When BiSbAlS$_{4}$Br (Cm, no. 8) (-0.8% isotropic strain within the (001) plane) is calculated with MACE-MPA-0+D3(BJ) (machine-learned potential) (remark: without LO-TO splitting), the maximum zone-center phonon frequency (no LO-TO splitting) is 355 cm-1.
We ran WC on SrAl$_{2}$C$_{2}$ (P$\bar{3}$m1, no. 164) (remark: without LO-TO splitting) and found that its maximum zone-center phonon frequency (no LO-TO splitting) is 564 cm-1.
When Cu2HgGeS2Te2 (Fmm2) is calculated with PET-OMat-S (machine-learned potential) (remark: without LO-TO splitting), the maximum zone-center phonon frequency (no LO-TO splitting) is 296 cm-1.
We ran AM05 on In$_{4}$P$_{2}$BiSb (P$\bar{4}$m2, no. 115) (remark: without LO-TO splitting) and found that its maximum zone-center phonon frequency (no LO-TO splitting) is 284 cm-1.
We ran DFT (PBEsol) on scandium dioxide (C2/m, no. 12) (uniaxial strain ∥ [100]: +3%) (remark: without LO-TO splitting) and found that its maximum zone-center phonon frequency (no LO-TO splitting) is 929 cm-1.
We ran hybrid DFT (HSE06) on LaAg$_{4}$In (F$\bar{4}$3m, no. 216) (remark: without LO-TO splitting) and found that its maximum zone-center phonon frequency (no LO-TO splitting) is 209 cm-1.
When HgGaAlS$_{3}$Se (P1, no. 1) is calculated with DFT (r2SCAN) (remark: without LO-TO splitting), the maximum zone-center phonon frequency (no LO-TO splitting) is 441 cm-1.
When Rb$_{3}$NbSeTe$_{3}$ (R3m, no. 160) (-2.4% isotropic strain within the (0001) plane) is calculated with DFT (PBEsol) (remark: without LO-TO splitting), the maximum zone-center phonon frequency (no LO-TO splitting) is 314 cm-1.
When Ag$_{2}$ZnPbTe$_{4}$ (I$\bar{4}$2m, no. 121) is calculated with DFT (LDA) (remark: without LO-TO splitting), the maximum zone-center phonon frequency (no LO-TO splitting) is 189 cm-1.
We ran DFT (LDA) on PbSnS$_{2}$ (Amm2, no. 38) (remark: without LO-TO splitting) and found that its maximum zone-center phonon frequency (no LO-TO splitting) is 253 cm-1.
We ran DFT (PBEsol) on Y$_{2}$HfO$_{5}$ (C2/c, no. 15) (remark: without LO-TO splitting) and found that its maximum zone-center phonon frequency (no LO-TO splitting) is 705 cm-1.
When silver cadmium iodide (P$\bar{4}$2m, no. 111) is calculated with optB88-vdW (remark: without LO-TO splitting), the maximum zone-center phonon frequency (no LO-TO splitting) is 137 cm-1.
We ran SevenNet-l3i5 (machine-learned potential) on CaRhF$_{6}$ (R$\bar{3}$, no. 148) (remark: without LO-TO splitting) and found that its maximum zone-center phonon frequency (no LO-TO splitting) is 590 cm-1.
When TiVC (P4/nmm) is calculated with MACE-MPA-0 (machine-learned potential) (remark: without LO-TO splitting), the maximum zone-center phonon frequency (no LO-TO splitting) is 620 cm-1.
When PbSi$_{4}$C (Imm2, no. 44) is calculated with DFT (r2SCAN) (remark: doubtful: the k-mesh, or the interpolation on it, may be too coarse; without LO-TO splitting), the maximum zone-center phonon frequency (no LO-TO splitting) is 622 cm-1.
When Au$_{2}$Pt (Immm, no. 71) is calculated with DFT (r2SCAN) (remark: without LO-TO splitting), the maximum zone-center phonon frequency (no LO-TO splitting) is 136 cm-1.
When TaPt (Cmcm, no. 63) (+3% isotropic strain within the (010) plane) is calculated with DFT (PBEsol) (remark: without LO-TO splitting), the maximum zone-center phonon frequency (no LO-TO splitting) is 172 cm-1.
When VW$_{3}$ (P4/mmm, no. 123) is calculated with MACE-MPA-0 (machine-learned potential) (remark: without LO-TO splitting), the maximum zone-center phonon frequency (no LO-TO splitting) is 268 cm-1.
We ran BEEF-vdW on MoCo (P4/mmm) (-1% biaxial strain in the (001) plane) (remark: without LO-TO splitting) and found that its maximum zone-center phonon frequency (no LO-TO splitting) is 236 cm-1.
When ordered In$_{0.8}$Ga$_{0.2}$As (Imm2, no. 44) (-3% axial strain along [100] at fixed cross-section) is calculated with PET-OMAD-S (machine-learned potential) (remark: without LO-TO splitting), the maximum zone-center phonon frequency (no LO-TO splitting) is 249 cm-1. In the lab, unstrained In0.8Ga0.2As (alloy, F-43m) shows a highest zone-centre phonon of 250 cm⁻¹ (far-infrared reflectivity).
We ran rVV10 on α-selenium dioxide (-2% isotropic strain within the (001) plane) (remark: without LO-TO splitting) and found that its maximum zone-center phonon frequency (no LO-TO splitting) is 868 cm-1.
When delta′-dititanium nitride (+1% isotropic strain within the (001) plane) is calculated with hybrid DFT (HSE06) (remark: without LO-TO splitting), the maximum zone-center phonon frequency (no LO-TO splitting) is 659 cm-1.
We ran hybrid DFT (HSE06) on LiTlBr$_{2}$ (Cmcm, no. 63) (remark: without LO-TO splitting) and found that its maximum zone-center phonon frequency (no LO-TO splitting) is 330 cm-1.
When Ag$_{7}$P (Fm$\bar{3}$m, no. 225) is calculated with DFT (PBEsol) (remark: without LO-TO splitting), the maximum zone-center phonon frequency (no LO-TO splitting) is 186 cm-1.